Computed values

compound, symmetry, system, functional, result, observed
Rh2CuPb, "Fm-3m, no. 225", -, r²SCAN, lowest optical-branch frequency at the BZ center (negative for an imaginary mode) 148.5 cm^-1, -
scheelite LuVO4, -, under 20 GPa, r²SCAN, lowest optical-branch frequency at the BZ center (negative for an imaginary mode) 127.8 cm^-1, -
Ti3Mo5, Im-3m, -, GGA-PBEsol, lowest optical-branch frequency at the BZ center (negative for an imaginary mode) 164.5 cm^-1; λe-ph 0.952; 300 K electron mean free path 3.376 nm, -
Ti3Mo2Pt, P4/mmm, at 2 GPa, r²SCAN, lowest optical-branch frequency at the BZ center (negative for an imaginary mode) 66.91 cm^-1, -
LaRhGa3, "I4mm, no. 107", at the lattice parameters of LaRhSi3, HSE, lowest optical-branch frequency at the BZ center (negative for an imaginary mode) 66.07 cm^-1, -
Nb3W2V, "P4/mmm, no. 123", -, HSE, lowest optical-branch frequency at the BZ center (negative for an imaginary mode) 46.47 cm^-1, -
AgCuHgSnS4, "I-4, no. 82", ε_biax = +0.5% in the (100) plane, r²SCAN, lowest optical-branch frequency at the BZ center (negative for an imaginary mode) 32.27 cm^-1, -
In2Ga2SSe3, "Pm, no. 6", ε_biax = -1% in the (001) plane, HSE06+D3(BJ), lowest optical-branch frequency at the BZ center (negative for an imaginary mode) 49.56 cm^-1, -
Hf2N2O, "I4/mmm, no. 139", -, HSE, lowest optical-branch frequency at the BZ center (negative for an imaginary mode) 170.6 cm^-1, -
Sc2S3, "C2/m, no. 12", -2.25% axial strain along [010] at fixed cross-section, GGA-PBEsol, lowest optical-branch frequency at the BZ center (negative for an imaginary mode) 81.33 cm^-1, -
LuSbO4, "I41/a, no. 88", -, GGA-PBEsol, lowest optical-branch frequency at the BZ center (negative for an imaginary mode) 40.04 cm^-1; mean clamped-ion dielectric constant 4.818; zero-frequency electronic refractive index (directional average) 2.195; ne − no -0.055, -
TaMnIrAl, "F-43m, no. 216", under uniaxial strain of +1.5% in the [111] direction, HSE, lowest optical-branch frequency at the BZ center (negative for an imaginary mode) 170.4 cm^-1, -
Cd4Hg2S4TeSe, "P1, no. 1", ε_biax = +3% in the (001) plane, Stillinger-Weber (force field), lowest optical-branch frequency at the BZ center (negative for an imaginary mode) 62.37 cm^-1, -
beta-MoGe2, I4/mmm, -2.4% uniaxial strain along [100], r²SCAN, lowest optical-branch frequency at the BZ center (negative for an imaginary mode) 191.8 cm^-1, -
TiNbMoZn, P4mm, "-3% uniaxial strain along [001], other dimensions held", PET-OMat-S (machine-learned potential), lowest optical-branch frequency at the BZ center (negative for an imaginary mode) 143.2 cm^-1, -
CoNiPd, "Imm2, no. 44", -, r²SCAN, lowest optical-branch frequency at the BZ center (negative for an imaginary mode) 146.1 cm^-1, -
GdSnN, "P4/nmm, no. 129", under 1 GPa, GGA-PBEsol, lowest optical-branch frequency at the BZ center (negative for an imaginary mode) 40.53 cm^-1, -
K2AlO2F, "P-3m1, no. 164", at the lattice parameters of K2RhO2F, HSE, lowest optical-branch frequency at the BZ center (negative for an imaginary mode) 90.06 cm^-1, -
Mo3SSe5, P3m1, -, rVV10, lowest optical-branch frequency at the BZ center (negative for an imaginary mode) 18.34 cm^-1, -
YMn2Cd, "R3m, no. 160", -, MACE-MPA-0 (machine-learned potential), lowest optical-branch frequency at the BZ center (negative for an imaginary mode) 109.9 cm^-1, -
In2Al2P3As, "P-4m2, no. 115", +3% axial strain along [110] at fixed cross-section, PET-MAD-S 1.6 (machine-learned potential), lowest optical-branch frequency at the BZ center (negative for an imaginary mode) 55.47 cm^-1, -
1T-HfSe2, -, under uniaxial strain of -0.8% in the [11-20] direction, PET-OMAD-S+D3(BJ) (machine-learned potential), lowest optical-branch frequency at the BZ center (negative for an imaginary mode) 107.0 cm^-1, -
Pt3Rh, Pm-3m, -, GGA-PBEsol, lowest optical-branch frequency at the BZ center (negative for an imaginary mode) 132.1 cm^-1, -
β-Si3N4, P63/m, at 3 GPa, GGA-PBEsol, lowest optical-branch frequency at the BZ center (negative for an imaginary mode) 171.4 cm^-1; mean phonon thermal conductivity κph at a temperature of 300 K 147.6 W m-1 K-1; κ_lat ⊥ c at 300 K 98.34 W m-1 K-1; c-axis phonon thermal conductivity κph at T = 300 K 246.1 W m-1 K-1; orientation-averaged phonon thermal conductivity at 300 K for isotopically pure material 153.6 W m-1 K-1, "Si3N4 (P63/m) at ambient pressure: thermal conductivity 30 W/(m K) (ceramic, hot-pressed with sintering aids), thermal conductivity 69 W/(m K) (in the basal plane, 300 K); Si3N4 (β, P63/m) at ambient pressure: thermal conductivity 180 W/(m K) (single crystal, along c, single grain within a sintered ceramic, thermoreflectance microscopy)"
antiperovskite Mn3InN, Pm-3m, -, PET-OMat-S (machine-learned potential), lowest optical-branch frequency at the BZ center (negative for an imaginary mode) 160.8 cm^-1, -
Ti2Cu3, "C2/m, no. 12", -, r²SCAN, lowest optical-branch frequency at the BZ center (negative for an imaginary mode) 134.8 cm^-1, -
KLiCdS2, "I-4m2, no. 119", -, DFT-LDA, lowest optical-branch frequency at the BZ center (negative for an imaginary mode) 75.52 cm^-1, -
Ti5In, "P-62m, no. 189", ε_biax = -0.5% in the (0001) plane, GGA-PBEsol, lowest optical-branch frequency at the BZ center (negative for an imaginary mode) 116.5 cm^-1, -
Y3Sb2Se, "P-3m1, no. 164", -, GGA-PBEsol, "lowest optical-branch frequency at the BZ center (negative for an imaginary mode) 86.50 cm^-1; basal-plane ρe-ph at 300 K 26.03 μΩ cm; ρc (phonon-limited, 300 K) 38.78 μΩ cm; λe-ph 0.268; 300 K electron mean free path 9.192 nm", -
HfTaGe4, "C2/m, no. 12", -, r²SCAN, lowest optical-branch frequency at the BZ center (negative for an imaginary mode) 106.9 cm^-1, -
Mn3Co4Pb, "I4/mmm, no. 139", -, GGA-PBEsol, lowest optical-branch frequency at the BZ center (negative for an imaginary mode) 126.3 cm^-1, -
K4Cu4SeS3, Imm2, +1.2% biaxial strain in the (010) plane, GGA-PBEsol, lowest optical-branch frequency at the BZ center (negative for an imaginary mode) 57.95 cm^-1, -